Compound; Space group; System; Theory; Calculated E_g (direct) [eV]; measured
MoS2; -; ultrathin sheet; DFT-r2SCAN; 1.770; -
ScTaO4; P-4m2; -; r2SCAN0; 5.429; -
ordered Al0.25Ga0.75N; Cm; +4.5% shear deformation between [001] and [010]; PBE0@PBE; 4.437; Al0.25Ga0.75N (alloy, P63mc): band gap 3.95 eV (film, 106 nm, 300 K, spectroscopic ellipsometry)
HfSiC2; P6_3mc; uniaxial [11-20] strain of -3%; DFT-PBEsol; 0.787; -
ordered AlAs0.875Sb0.125; Pm; -; DFT-r2SCAN; 1.645; -
SiO2; I41/amd; -; GW (G0W0 from PBEsol); 9.791; SiO2 (P42/mnm): optical gap 8.75 eV (single crystal, 290 K, optical absorption threshold)
zinc-blende ZnS; F-43m; -0.5% biaxial strain in the (111) plane; DFT-PBE; 2.162; unstrained ZnS (β, F-43m): band gap 3.6 eV (0 K)
Cs2SiF6; Fm-3m; -; PBE0@PBE; 10.16; -